Calculated properties

When krypton (P6_3/mmc) (under uniaxial strain of +1% in the [1-100] direction) is calculated with HSE06+D3, the lattice constant a is 4.317 Å, the lattice constant c is 6.990 Å, the density is 2.484 g/cm³, the mean distance to the nearest neighbour is 4.273 Å, the shortest distance from Kr to its first shell of neighbours is 4.273 Å and the longest distance from Kr to its first shell of neighbours is 4.317 Å. When Kr (P63/mmc) is measured, a = 4 Å (film, 26 K). When unstrained Kr (solid, Fm-3m) is measured, the density is 2823 kg/m³ (solid at the melting point).
When C2H8ClNOSi (P-1) is calculated with r²SCAN+D3(BJ) (remark: doubtful), the lattice constant a is 5.635 Å.
When C8O4Te2 (Pnnm) is calculated with r²SCAN+D3(BJ) (remark: doubtful), the lattice constant a is 4.245 Å.
When BaSrCaLaTe4 (P2/m) is calculated with r²SCAN, the lattice constant a is 8.113 Å, the lattice constant b is 4.669 Å, the lattice constant c is 8.184 Å, the density is 5.188 g/cm³, the mean distance to the nearest neighbour is 3.260 Å and the β of the conventional cell is 109.3 °.
We ran GGA-PBEsol on iron digermanide (P4/mmm) (ferromagnetic configuration) and found that its lattice constant a is 2.814 Å, its lattice constant c is 5.347 Å, its density is 7.890 g/cm³ and its mean distance to the nearest neighbour is 2.457 Å. In the lab, FeGe2 (tetragonal, I4/mcm) shows a density of 7.7 g/cm³.
When La2Fe4AsPN2 (Amm2) (ferromagnetic configuration) is calculated with GGA-PBEsol, the lattice constant a is 6.766 Å, the lattice constant b is 3.782 Å, the lattice constant c is 10.57 Å, the density is 7.800 g/cm³ and the mean distance to the nearest neighbour is 2.051 Å.
We ran r²SCAN on Pd4AuCuSn2 (Pmmm) ((001) plane strained biaxially by -1.5%) and found that its lattice constant a is 3.887 Å, its lattice constant b is 3.942 Å, its lattice constant c is 8.365 Å, its density is 11.96 g/cm³, its mean distance to the nearest neighbour is 2.769 Å and its shortest distance from Sn to its first shell of neighbours is 2.765 Å.
We ran r²SCAN on In3Ga4SbAs6 (R3m) (-2% biaxial strain in the (0001) plane) and found that its lattice constant a is 4.108 Å, its lattice constant c is 72.75 Å, its density is 5.598 g/cm³, its mean distance to the nearest neighbour is 2.491 Å, its shortest distance from Sb to its first shell of neighbours is 2.574 Å and its longest distance from Sb to its first shell of neighbours is 2.817 Å.
When Nb4ZnC2As (P-6m2) is calculated with r²SCAN, the lattice constant a is 3.251 Å, the lattice constant c is 12.63 Å, the density is 7.697 g/cm³ and the mean distance to the nearest neighbour is 2.334 Å.
We ran r²SCAN on TiAuIn2 (P4/mmm) and found that its lattice constant a is 4.327 Å, its lattice constant c is 4.098 Å, its density is 10.27 g/cm³ and its mean distance to the nearest neighbour is 2.980 Å.
When LiSbS2 (Pnma) (P = 3 GPa) is calculated with HSE, the lattice constant a is 5.771 Å, the lattice constant b is 3.800 Å, the lattice constant c is 14.91 Å, the density is 3.915 g/cm³, the mean distance to the nearest neighbour is 2.390 Å and the mean distance from the Li site to its 4 nearest neighbours is 2.397 Å.
We ran r²SCAN+D3(BJ) on C18H12N2S2 (P-1) (remark: doubtful) and found that its lattice constant a is 3.789 Å.